First-principles data

Calculations on MnAlSn (I4mm) with PBEsol yield a calculated direct band gap of 0.456 eV.
With PBEsol, we obtain for cesium rubidium calcium fluoride (CsRbCaF4) (I4mm) a calculated direct band gap of 6.159 eV.
Calculations on GaTaO4 (Cmmm) with HSE06 yield a calculated direct band gap of 3.576 eV and a harmonic average of the effective mass of holes over crystal directions of 1.684 m_e.
With HSE06, we obtain for Ag2ScBO4 (I-4) (+1.2% shear strain between [100] and [001]) a calculated direct band gap of 2.940 eV.
With PBE0, we obtain for ordered Mg0.5Cd0.25Zn0.25Te (P-4m2) (at 6 GPa) a calculated direct band gap of 3.493 eV.
Calculations on rock-salt GeSe with HSE06 yield a calculated direct band gap of 0.196 eV. In the lab, GeSe (Pnma) shows a smallest direct gap of 1.15 eV (single crystal, room-temperature absorption).
With HSE06, we obtain for CuPt-type GaAs0.5Sb0.5 (+3% biaxial strain in the (0001) plane) a calculated direct band gap of 0.180 eV. Experimentally, unstrained GaAs0.5Sb0.5 (alloy, F-43m) has a band gap of 0.81 eV.
Calculations on BeZn2Se2Te (P3m1) with LC-ωPBE yield a calculated direct band gap of 7.007 eV.
With HSE06+D3(BJ), we obtain for As4S5 (P21/m) (at 1 GPa) a calculated direct band gap of 2.640 eV.
With HSE06, we obtain for Hf3SiO8 (P-43m) a calculated direct band gap of 6.011 eV.
Calculations on Ag2GeTe3 (Cmc21) with AM05 (remark: doubtful: the gap is so narrow that the bands may be crossed or inverted) yield a calculated direct band gap of 0.146 eV.
Calculations on Cu3PS4 (Pmn21) (+1.6% biaxial strain in the (001) plane) with HSE06 yield a calculated direct band gap of 2.275 eV.
With HSE06+D3(BJ), we obtain for Ag2TeBr6 (R-3) (on the lattice of Ag2TeCl6) a calculated direct band gap of 2.710 eV.
With evGW0@r2SCAN, we obtain for InGa3NP2As (Pmm2) (-1.5% biaxial strain in the (001) plane) a calculated direct band gap of 0.659 eV.
Calculations on AlBN2 (R3m) (at 6 GPa) with SCAN0 yield a calculated direct band gap of 6.528 eV.
Calculations on bismuth rhodium chloride (BiRhCl6) (C2) with HSE06+D3(BJ) yield a calculated direct band gap of 2.894 eV and a harmonic average of the effective mass of holes over crystal directions of 2.038 m_e.